Computed values

Compound	Symmetry	System	Theory	V/N [Å³ per atom]	lab value
B20 NiSi	P213	+1.2% uniaxial strain along [001]	PET-OMat-S (machine-learned potential)	11.4	unstrained NiSi (Pnma): volume = 12.15 Å³/atom (diffraction)
RuSi2	P6/mmm	-	DFT (PBEsol)	13.1	-
polar orthorhombic zirconia	-	+1.6% uniaxial strain along [001]	r2SCAN+rVV10	11.4	unstrained ZrO2 (Pca21): volume = 11.28 Å³/atom (diffraction)
orthorhombic Li2FeO3	Cmc2_1	-1% biaxial strain in the (100) plane	PET-OMat-S (machine-learned potential)	11.0	-
2H-copper aluminum oxide	-	-1.2% biaxial strain in the (0001) plane	r2SCAN meta-GGA	9.7	unstrained CuAlO2 (P63/mmc): volume = 9.99 Å³/atom (diffraction)
cubic zinc telluride	F-43m	+3% biaxial strain in the (001) plane	DFT (PBEsol)	28.5	unstrained ZnTe (F-43m): volume = 28.22 Å³/atom (diffraction)
2H-TaS2	P63/mmc	-	PBE+D3(BJ)	18.4	volume = 19.18 Å³/atom (diffraction)
trigonal TiSiC2	P3m1	P3m1 order with 12% unlike pairs	DFT (PBEsol)	11.6	-
Ti4HfCN4	R3m	-2.25% biaxial strain in the (0001) plane	GFN1-xTB (tight binding)	9.3	-
Li2CuO2	C2/c	-1.5% uniaxial strain along [100]	DFT (PBEsol)	10.2	unstrained Li2CuO2 (Immm): volume = 9.85 Å³/atom (diffraction)
rhombohedral Hg4ZnS5	R3m	-	MACE-MPA-0 (machine-learned potential)	25.7	-
orthorhombic Mg3Cu5	C222	-	DFT (PBEsol)	13.9	-
orthorhombic Mg6SnP	Amm2	-	PET-OMat-S (machine-learned potential)	22.3	-
tetragonal tantalum dioxybromide	P4_2/mmc	at 4.5 GPa	PET-MAD-S 1.6+D3(BJ) (machine-learned potential)	19.6	-
W3Ge2Si4	Cm	+2.25% biaxial strain in the (100) plane	DFT-LDA	14.1	-
CuMnSb	I-4m2	-	r2SCAN meta-GGA	18.8	-
orthorhombic copper(II) chloride	Pnnm	-1% biaxial strain in the (010) plane	rev-vdW-DF2	22.4	unstrained CuCl2 (C2/m): volume = 21.92 Å³/atom (diffraction)
trigonal Mg2Cd4S3Se3	P3m1	-	r2SCAN meta-GGA	26.2	-
Pd2CrNiO4	P2/m	-	DFT (PBEsol)	10.7	-
rhombohedral AuSbSSe	R3m	at 3 GPa	PBE+D3	26.2	-
monoclinic MnHgSe2	Cm	-	DFT (PBE)	27.6	-
orthorhombic silica	C222_1	-	Vashishta (force field)	14.4	volume = 15.08 Å³/atom (diffraction)
monoclinic CdAlS2Cl	P2/m	at 4.5 GPa	SevenNet-l3i5 (machine-learned potential)	21.2	-
tetragonal tungsten trioxide	P-42_1m	-1.2% biaxial strain in the (001) plane	DFT (PBE)	14.2	unstrained WO3 (P21/c): volume = 13.22 Å³/atom (diffraction)